Simulation summary

* WVSi4 (I41/amd): MACE-MPA-0 (machine-learned potential) elastic constant C44 153.7 GPa, Poisson's ratio (Hill average) 0.234, longitudinal speed of sound in a polycrystal 7.762 km/s, transverse speed of sound in a polycrystal 4.574 km/s, elastic Debye temperature 639.1 K
* ordered CdI₁.₅Cl₀.₅ (R3̄m): PET-OMAD-S+D3(BJ) (machine-learned potential) elastic constant C44 8.20 GPa, Poisson's ratio (Hill average) 0.274
* ordered Si₀.₅Sn₀.₅ (R3̄m): MACE-MPA-0 (machine-learned potential) elastic constant C44 18.72 GPa, Poisson's ratio (Hill average) 0.352, Vickers hardness (empirical estimate) 2.698 GPa, longitudinal speed of sound in a polycrystal 4.167 km/s, transverse speed of sound in a polycrystal 1.992 km/s, elastic Debye temperature 222.1 K
* ferroelectric LiO₃Ta (R3c): vdW-DF elastic constant C44 69.06 GPa, Poisson's ratio (Hill average) 0.236, longitudinal speed of sound in a polycrystal 5.546 km/s, transverse speed of sound in a polycrystal 3.260 km/s, elastic Debye temperature 481.9 K [experimental value: C44 94 GPa (trigonal, single crystal, constant electric field), Poisson's ratio 0.207 (trigonal, 298 K, Hill average of single-crystal elastic constants), longitudinal speed of sound 6.16 km/s, transverse speed of sound 3.514 km/s (trigonal, 298 K, Hill average of single-crystal elastic constants), Debye temperature 452 K (diffraction, tantalum-rich crystal, X-ray Debye-Waller factor)]
* AlBiRh₄Zr₂ (R3̄m): PET-OMAD-S (machine-learned potential) elastic constant C44 26.53 GPa, Poisson's ratio (Hill average) 0.395, longitudinal speed of sound in a polycrystal 4.320 km/s, transverse speed of sound in a polycrystal 1.802 km/s, elastic Debye temperature 237.3 K
* hcp Au (P6₃/mmc): EAM (force field) elastic constant C44 21.67 GPa, Poisson's ratio (Hill average) 0.419, longitudinal speed of sound in a polycrystal 3.258 km/s, transverse speed of sound in a polycrystal 1.217 km/s, elastic Debye temperature 159.8 K [experimental value: Au (Fm-3m): Poisson's ratio 0.412 (from Voigt-averaged single-crystal constants), longitudinal speed of sound 3240 m/s (293 K, hard drawn), transverse speed of sound 1.2 km/s (polycrystal, 295 K), Debye temperature 170 K (approximate)]
* Ga2AlP2Sb (P3m1): DFT (PBEsol) elastic constant C44 34.96 GPa, Poisson's ratio (Hill average) 0.268, Vickers hardness (empirical estimate) 5.832 GPa, longitudinal speed of sound in a polycrystal 5.361 km/s, transverse speed of sound in a polycrystal 3.019 km/s, elastic Debye temperature 352.3 K
* ordered Mg₀.₅Hg₀.₅S (P4̄m2), fixed CdHgS₂ cell: PET-OMat-S (machine-learned potential) elastic constant C44 25.92 GPa, Poisson's ratio (Hill average) 0.297, longitudinal speed of sound in a polycrystal 3.768 km/s, transverse speed of sound in a polycrystal 2.024 km/s, elastic Debye temperature 225.5 K